DFT results

According to GFN1-xTB (tight binding), AlGaAs2 [P3m1] (+3% biaxial strain in the (0001) plane) has a volume per atom of 23.9 Å^3/atom.
At the optB88-vdW level, Mg4PbSiO8 [F-43m] shows a volume per atom of 11.2 Å^3/atom.
At the MACE-MPA-0 (machine-learned potential) level, AlCdCuO3 [P3m1] shows a volume per atom of 10.9 Å^3/atom.
According to r2SCAN+rVV10, SnPbBr4 [R-3m] has a volume per atom of 34.3 Å^3/atom.
At the DFT (PBEsol) level, IrSrPb2O6 [Fm-3m] shows a volume per atom of 14.9 Å^3/atom.
At the GFN1-xTB (tight binding) level, ZrSe2 [P4_2/nmc] shows a volume per atom of 23.8 Å^3/atom.
At the DFT (PBEsol) level, AlVScC [P-6m2] (-2% uniaxial strain along [11-20]) shows a volume per atom of 13.7 Å^3/atom.
At the CHGNet 0.3.0 (machine-learned potential) level, SnHfO4 [Cmmm] shows a volume per atom of 12.7 Å^3/atom.
At the rVV10 level, Mo3HfTe8 [Pm] shows a volume per atom of 27.2 Å^3/atom.
According to rigid-ion Morse (force field), Zn2MgO3 [P6_3mc] has a volume per atom of 11.8 Å^3/atom.
At the PET-MAD-S 1.6 (machine-learned potential) level, Cd3Pd [Pm-3m] shows a volume per atom of 18.6 Å^3/atom.
At the DFT (PBEsol) level, RuPbAs2 [R3m] shows a volume per atom of 24.9 Å^3/atom.
At the DFT (PBE) level, NiLaBN [P4/nmm] (-1.5% biaxial strain in the (100) plane) shows a volume per atom of 12.9 Å^3/atom. In the lab, unstrained NiLaBN (P4/nmm) shows a volume of 13.29 Å³/atom (diffraction).
According to DFT (PBE), CuGaO2 [R3m] has a volume per atom of 12.6 Å^3/atom. Experimentally, CuGaO2 (R-3m) has a volume of 11.32 Å³/atom (diffraction).
At the DFT (PBEsol) level, zinc-blende SiGe shows a volume per atom of 21.9 Å^3/atom.
According to DFT (PBE), Si5C3Ge2 [R3m] (+2% biaxial strain in the (0001) plane) has a volume per atom of 14.3 Å^3/atom.
According to DFT (PBEsol), NiFeBP [Pm] (at 6 GPa) has a volume per atom of 9.2 Å^3/atom.
At the MACE-MPA-0 (machine-learned potential) level, InCuB2C2 [P-3m1] (at 3 GPa) (remark: doubtful: it relaxed to a cell whose proportions differ from the given one's by over 8%) shows a volume per atom of 11.2 Å^3/atom.
According to MACE-MPA-0 (machine-learned potential), Pb3C2Ge [P3m1] (+0.75% biaxial strain in the (0001) plane) has a volume per atom of 22.7 Å^3/atom.
According to PET-OMAD-S (machine-learned potential), W2MoSi6 [Fmmm] (+0.8% uniaxial strain along [010]) has a volume per atom of 13.4 Å^3/atom.
At the PET-OMat-S (machine-learned potential) level, Al2B2N3As [P3m1] shows a volume per atom of 10.4 Å^3/atom.
According to DFT (PBEsol), CdZn9 [Amm2] (at 2.5 GPa) has a volume per atom of 14.3 Å^3/atom.
At the PET-OMat-S (machine-learned potential) level, spinel-type AlFe2O4 shows a volume per atom of 10.4 Å^3/atom.
At the DFT (PBE) level, 3C-SiC (at 2.5 GPa) shows a volume per atom of 10.4 Å^3/atom. Experiment gives SiC (F-43m) at ambient pressure a volume of 10.35 Å³/atom (diffraction).
At the PW91 level, AlW [Cmmm] shows a volume per atom of 15.4 Å^3/atom.
At the DFT (PBEsol) level, hP12-WB2 [P63/mmc] (at 8 GPa) shows a volume per atom of 8.9 Å^3/atom. In experiments on WB2 (P63/mmc) at ambient pressure, the volume is 8.91 Å³/atom (diffraction).
According to r2SCAN meta-GGA, TiZrBa2O6 [Fm-3m] has a volume per atom of 13.8 Å^3/atom.
According to DFT (PBE), Nb3Ta2C2N3 [Amm2] has a volume per atom of 11.2 Å^3/atom.
At the PET-MAD-S 1.6+D3(BJ) (machine-learned potential) level, Ga8Se7S [P3m1] shows a volume per atom of 24.0 Å^3/atom.
At the r2SCAN meta-GGA level, NbTaZr2N4 [Pmm2] (+2% biaxial strain in the (001) plane) shows a volume per atom of 11.6 Å^3/atom.
At the DFT-LDA level, rock-salt TiN shows a volume per atom of 9.1 Å^3/atom. Experiment gives TiN (Fm-3m) a volume of 9.51 Å³/atom (diffraction).
According to DFT (PBEsol), Ga [Cmce] (-0.8% uniaxial strain along [010]) has a volume per atom of 19.3 Å^3/atom. In experiments on unstrained Ga (Cmce), the volume is 19.59 Å³/atom (diffraction).